Q: What does r²SCAN+rVV10 give for Rb3Ce3YS8 in R-3m?
A: The magnetisation is 0.051 T and the spin polarisation at Fermi level is 100 %.

Q: What does r²SCAN+rVV10 give for Fr5O2PdSe in P4/mmm, No. 123?
A: The magnetisation is 0.034 T and the spin polarisation at Fermi level is -100 %.

Q: What does r²SCAN+U give for LiNpO6P in P-1, No. 2?
A: The magnetisation is 0.097 T.

Q: What does DFT-r2SCAN give for AsSeU in P4/nmm, No. 129?
A: The magnetisation is 0.45 T and the spin polarisation at Fermi level is 77 %.
When it is measured, the saturation moment per atom is 0.43 μB (4.2 K, spontaneous moment from easy-axis magnetisation).

Q: What does r²SCAN+rVV10 give for F9H3Np in Cc, No. 9?
A: The magnetisation is 0.064 T.

Q: What does DFT-r2SCAN give for Hf2NiSb in P21/m?
A: The magnetisation is 0.038 T and the spin polarisation at Fermi level is 17 %.

Q: What does r²SCAN+U give for K2O7Pu2 in P2_1/m, No. 11?
A: The magnetisation is 0.26 T.

Q: What does DFT-r2SCAN give for Ca2GaO6Rh in P2_1/c, No. 14?
A: The magnetisation is 0.21 T and the spin polarisation at Fermi level is -100 %.

Task: estimate the DFT-r2SCAN result for Ce5N6Th in C2/m, No. 12.
Answer: magnetisation 0.22 T and spin polarisation at Fermi level 64 %

Task: estimate the DFT-r2SCAN result for Co5RhTi6 in Immm, No. 71.
Answer: magnetisation 0.38 T and spin polarisation at Fermi level 65 %

Q: What does DFT-r2SCAN give for Co2SnTi2 in R-3m, No. 166?
A: The magnetisation is 0.18 T and the spin polarisation at Fermi level is -1 %.

Task: estimate the DFT-r2SCAN result for GaLa2Ni16 in R3m, No. 160.
Answer: magnetisation 0.33 T and spin polarisation at Fermi level -59 %

Q: What does DFT-r2SCAN give for Hf2MnCu in P4/mmm?
A: The magnetisation is 0.32 T and the spin polarisation at Fermi level is -32 %.

Task: estimate the DFT-r2SCAN result for O10Rh3Sr4 in I4/mmm, No. 139.
Answer: magnetisation 0.18 T and spin polarisation at Fermi level -86 %

Task: estimate the DFT-r2SCAN result for MnFePd4Ga2 in P4/mmm.
Answer: magnetisation 0.80 T and spin polarisation at Fermi level -13 %

Task: estimate the DFT-r2SCAN result for AsMnPd5 in P4/mmm, No. 123.
Answer: magnetisation 0.49 T and spin polarisation at Fermi level 35 %